Computed values

Within HSE06, Pb3MgSe2Te2 (R3m) (+1% biaxial strain in the (10-10) plane) is found to have a calculated E_gap of 0.86 eV.

Within r2SCAN, Y3AlN (Pm-3m, cubic) is found to have a formation energy from the elements of -1.10 eV atom⁻¹.

Within PBEsol, PdCo8 (I4/mmm) (+1% biaxial strain in the (001) plane) is found to have a net spin moment of 1.51 μB per atom.

Within r2SCAN, HfNiP (P-6m2, hexagonal) is found to have a volume of 14.3 Å³ per atom.

strontium iodide (R-3m, rhombohedral) was studied in LDA, where its volume equals 42.1 Å³ per atom. Measurements on SrI2 (Pbca) find a volume of 41.45 Å³/atom (diffraction).

ordered BeS0.2Te0.8 (Imm2, orthorhombic) was studied in r2SCAN, where its lowest zone-center optical phonon frequency (negative if imaginary) equals 72.16 cm^-1, its direction-averaged optical dielectric constant equals 6.623 and its n_avg (long-wavelength limit, mean over directions) equals 2.574.

Within r2SCAN, stannite-type copper manganese tin sulfide is found to have a lowest zone-center optical phonon frequency (negative if imaginary) of 71.35 cm^-1.

Within PBEsol, Ti3In3Al2 (P-62m, hexagonal) is found to have a formation energy from the elements of -0.24 eV atom⁻¹.

Within PBEsol, Cs2NaInI4 (P2/m) (+3% biaxial strain in the (001) plane) is found to have a lowest zone-center optical phonon frequency (negative if imaginary) of 15.02 cm^-1, a direction-averaged optical dielectric constant of 3.738 and a n_avg (long-wavelength limit, mean over directions) of 1.933.

Fr3CsBr4F4 (Amm2) was studied in r2SCAN, where its lowest zone-center optical phonon frequency (negative if imaginary) equals 26.79 cm^-1.

FrYTe2 (P63/mmc, hexagonal) was studied in HSE12s, where its calculated E_gap equals 2.03 eV.

Within r2SCAN, Cu3Rh2Pt (P3m1, trigonal) (on the lattice of Ru3Rh2Pt) is found to have a DOS near EF (about ±0.2 eV) of 0.874 states/eV per atom, an electron spin polarization in an energy window around EF of -30.94 %, a largest atomic spin magnetic moment of 0.664 Bohr magnetons, a Drude ħω_p (rms average over x, y and z) of 5.787 eV, a free-carrier plasma energy in the ab plane of 6.266 eV and a free-carrier plasma energy in the c direction of 4.686 eV.

ordered Na0.5Rb0.5O (Imm2, orthorhombic) was studied in PBEsol, where its lowest zone-center optical phonon frequency (negative if imaginary) equals 117.9 cm^-1, its direction-averaged optical dielectric constant equals 2.614 and its n_avg (long-wavelength limit, mean over directions) equals 1.617.

ordered CdSe0.6Te0.4 (Imm2, orthorhombic) (-1.6% biaxial strain in the (010) plane) was studied in r2SCAN, where its lowest zone-center optical phonon frequency (negative if imaginary) equals 30.21 cm^-1.

Within r2SCAN, BaCu2Si (R-3m, rhombohedral) is found to have a ρph(300 K) in the ab plane of 17.92 micro-ohm cm, a ρc (phonon-limited, 300 K) of 76.30 micro-ohm cm, an EPC constant λ of 0.492 and an electron mean free path at room temperature of 7.864 nm.

ReNiPdSe6 (P312, trigonal) (on the lattice of MnNiPdSe6) was studied in r²SCAN+rVV10, where its average nearest-neighbor distance ⟨dNN⟩ equals 2.445 angstrom and its average distance from the Re site to its 6 nearest neighbors equals 2.474 angstrom.

ZrS3 (P21/m) (+0.75% uniaxial strain along [100]) was studied in MACE-MPA-0+D3(BJ) (machine-learned potential), where its strain energy equals 0.394 meV/atom and its uniaxial stress σ (positive in tension) equals 0.801 GPa.

CaPdCuGe2 (I-4m2, tetragonal) was studied in PBEsol, where its volume equals 17.8 Å³ per atom.

Na2ZnSiTe4 (I-4, tetragonal) was studied in GW (G₀W₀@r²SCAN), where its calculated smallest direct gap equals 3.054 eV.

Within HISS, LiAgGa2S4 (I-42m, tetragonal) (-1.2% biaxial strain in the (001) plane) is found to have a calculated E_gap of 3.26 eV.

Within PBEsol, MnCoNiCd (F-43m, cubic) (remark: without LO-TO splitting) is found to have a highest phonon wavenumber at q = 0 (without LO–TO splitting) of 244 cm^-1.

MgGa2SiSb4 (I-42m, tetragonal) was studied in AM05 (remark: doubtful: the gap is so narrow that the bands may be inverted), where its electron effective mass m* equals 0.03 m_e.

Within optB88-vdW, Ga2SSe2 (Cc, monoclinic) is found to have an electron effective mass m* of 0.18 m_e.

Rb2BeCdAs2 (P-4m2, tetragonal) was studied in PET-MAD-S 1.6 (machine-learned potential) (remark: without LO-TO splitting), where its highest phonon wavenumber at q = 0 (without LO–TO splitting) equals 349 cm^-1.